Calculated properties

[WC] zirconium nitride chloride, nanosheet, biaxial strain ε∥ = -2.4% (remark: without LO-TO splitting): ω_max(Γ) = 716 cm-1
[PET-OMat-S (machine-learned potential)] Mn3S2Se (I-4m2) (remark: not the ground state): elastic stiffness coefficient c44 = 26.02 GPa, νH = 0.339, longitudinal wave velocity of the polycrystalline aggregate = 4.599 km/s, polycrystalline shear wave velocity = 2.272 km/s, Debye temperature from elastic wave velocities = 264.5 K
[PBEsol] barium titanium oxide (Pm-3m), constrained to the BaZrO3 lattice (remark: doubtful): hole effective mass (harmonic mean over directions) = 1.236 m_e
[PW91] SnSi5C6 (P3m1), +2.25% biaxial strain in the (0001) plane: computed direct band gap = 2.546 eV
[optB88-vdW] Rh2Sr3S7 (I4/mmm) (remark: doubtful: it includes the strain energy of another functional's geometry): E_f = -1.34 eV/atom
[r2SCAN] B2 cesium chloride: V/N = 35.5 Å3/atom [measured: volume = 34.84 Å³/atom (diffraction)]
[PET-MAD-S 1.6 (machine-learned potential)] TaTiCN (Cm): V/N = 10.4 Å3/atom
[PBE+U] Sn3Pt8Gd3 (Pnnm): largest atomic spin magnetic moment = 6.910 μ_B
[r2SCAN+rVV10] barium aluminum tantalate (Fm-3m): Voigt–Reuss–Hill shear modulus = 109.9 GPa, polycrystalline Young's modulus (Hill) = 274.8 GPa, νH = 0.250, longitudinal wave velocity of the polycrystalline aggregate = 6.568 km/s, polycrystalline shear wave velocity = 3.791 km/s
[optB88-vdW] PbSiGe2 (P3m1), constrained to the SnSiGe2 lattice: computed bandgap = 0.00 eV
[rev-vdW-DF2] CdHgS2 (P3m1): elastic stiffness coefficient c44 = 11.41 GPa, νH = 0.382, longitudinal wave velocity of the polycrystalline aggregate = 3.501 km/s, polycrystalline shear wave velocity = 1.528 km/s, Debye temperature from elastic wave velocities = 172.8 K
[PBE] Ga3AlO6 (R3), -1.5% biaxial strain in the (0001) plane: V/N = 9.6 Å3/atom
[r2SCAN] D03 GaFe3 (Fm-3m), 5 GPa: net magnetic moment μ = 1.79 Bohr magnetons per atom
[LDA] Sn3SeTe2 (P-3m1): bulk modulus B0 = 54 GPa
[CHGNet 0.3.0 (machine-learned potential)] Nb2FeAlBa4O12 (Amm2), +4.5% strain applied along the [010] axis: V/N = 13.9 Å3/atom
[PBEsol] Sr4CuCoN4 (C2/m), -0.5% biaxial strain in the (001) plane: E_strained − E_unstrained = 0.486 meV atom⁻¹
[PBEsol] NbHf3O8 (I-42m) (remark: doubtful: it includes the strain energy of another functional's geometry): E_f = -3.33 eV/atom
[SevenNet-0 (machine-learned potential)] ZrCe (R-3m), (0001)-plane biaxial strain: +1%: V/N = 25.2 Å3/atom
[HSE06@PBE] A-type Y2O3 (P-3m1), +1% biaxial strain in the (10-10) plane: computed bandgap = 5.97 eV [measured: unstrained Y2O3 (Ia-3): band gap = 5.6 eV (approximate value)]
[PBEsol] Ge2Sn2S3Se (Pm), at 4 GPa: maximum first-shell bond length around sulfur = 2.929 Å, change in cell volume = -6.820 %
[PBEsol] Ge2SSe3 (C2), -1% biaxial strain in the (100) plane: computed direct band gap = 1.825 eV
[CHGNet 0.3.0 (machine-learned potential)] AlMnLa2O6 (P4/mmm), 12 GPa: V/N = 11.0 Å3/atom
[HSEsol] Nd2S2Te (P-3m1): net magnetic moment μ = 1.20 Bohr magnetons per atom
[PET-OMat-S+D3(BJ) (machine-learned potential)] Ga6Se5S (Cm) (remark: without LO-TO splitting): ω_max(Γ) = 316 cm-1